Computed values

r²SCAN+U predicts that PbVF6 (space group P-1) has an electron density-of-states effective mass of 5.8 m₀, an effective density of states in the conduction band at 300 K of 3.5e+20 cm^-3, an energy of the next same-spin conduction band above the lowest conduction band of 0.01 eV, a spin splitting between the conduction band edges of 0.72 eV, a valence-band hole effective mass of 3.2 m₀ and a valence-band density-of-states effective mass of 3.0 m₀.

r²SCAN shifted to the HSE06 gap predicts that Na2HoSbS4 (space group P2/m) (remark: 4f levels left out) has a theoretical onset–gap separation (E_onset − E_gap) of 0.28 eV, a direct absorption onset at α = 10 μm⁻¹ of 3.04 eV, a direct contribution to the absorption coefficient at 589 nm of 0.00 per μm and a maximum theoretical PV efficiency for a 0.5-micrometer-thick absorber (direct absorption only) of 12.6 %.

r2SCAN gives Ti2Rh2In3 (space group R-3m) a reflectance trough wavelength of 410 nm and a R at the reflectance dip of 46 %.

r2SCAN gives Zr3Rh4As4 (space group Pm) an average Bader volume of Zr of 13.8 Å³, an average Bader volume of Rh of 18.4 Å³ and an average Bader volume of As of 19.5 Å³.

r2SCAN gives Ba2Rh5Sb4 (space group Fmmm) an average interband contribution to Im(ε) in the 800–2500 nm range of 26.

r²SCAN+U+rVV10 predicts that LiWCl6 (space group P1) has a bulk/shear modulus ratio of 1.59, a vl of 2.75 km s⁻¹, a shear wave velocity of 1.61 km s⁻¹, a Debye sound velocity vD of 1.78 km s⁻¹, a TD of 186 K and a κL,min of 0.41 W/m·K.

r2SCAN gives CaLaAg2 (space group Fm-3m) an interband ε2 at 3 eV of 6.2 and an interband ε2 at 5 eV of 7.1.

r2SCAN predicts that Mg8PtGe2 (space group C2/m) has a single-crystal elastic constant C46 of -4.0 GPa.

r²SCAN+rVV10 predicts that Ba6AuP2 (space group C2/m) has a net spin moment of 0.0 μB per atom.

r2SCAN predicts that Sr2CaMoO6 (space group Fm-3m) has a mean atoms-in-molecules (AIM) charge on Sr of 1.67 e, a mean atoms-in-molecules (AIM) charge on Ca of 1.54 e, a mean atoms-in-molecules (AIM) charge on Mo of 2.92 e and a mean atoms-in-molecules (AIM) charge on O of -1.30 e.

r2SCAN gives Hf4Zr3N8 (space group C2/m) an ε1 at 633 nm of -4.5 and a dielectric loss factor ε″ at 633 nm wavelength of 3.5.

r2SCAN gives CaAu2Ge2 (space group I4/mmm) a cell volume per atom of 21 Å^3/atom. In the lab, it shows a volume of 20.08 Å³/atom (diffraction).

r2SCAN predicts that 4H-ZnSe (space group P63mc) has a shear modulus of 29.9 GPa, a Young's modulus of elasticity of 77.7 GPa, a Poisson ratio of 0.30, a crystallographic density Dx of 5.27 g/cm³, a bulk modulus of elasticity of 65.0 GPa and a universal elastic anisotropy (AU) of 0.19. In the lab, ZnSe (F-43m) shows a shear modulus of 29.1 GPa, a Young's modulus of 67 GPa (polycrystal, standard CVD), a Poisson's ratio of 0.306 (polycrystal, ultrasonic pulse-echo overlap), a density of 5.26 g/cm³ (theoretical density) and a bulk modulus of 61.8 GPa.

r2SCAN predicts that Pr2Co6Al19 (space group C2/m) has an orbital-resolved DOS at EF for Pr 5d (eV⁻¹ per Pr atom) of 0.35, an orbital-resolved DOS at EF for Co 3d (eV⁻¹ per Co atom) of 0.38 and an orbital-resolved DOS at EF for Al 3p (eV⁻¹ per Al atom) of 0.16.

r²SCAN+U predicts that K3Ca2VF9 (space group P-3m1) has a valence band effective density of states Nv at 300 K of 4.4e+21 cm^-3 and a ΔE to next VB (same spin) of 0.00 eV.

r2SCAN gives MoRu (space group Cmmm) a mean atoms-in-molecules (AIM) charge on Mo of 0.66 e and a mean atoms-in-molecules (AIM) charge on Ru of -0.66 e.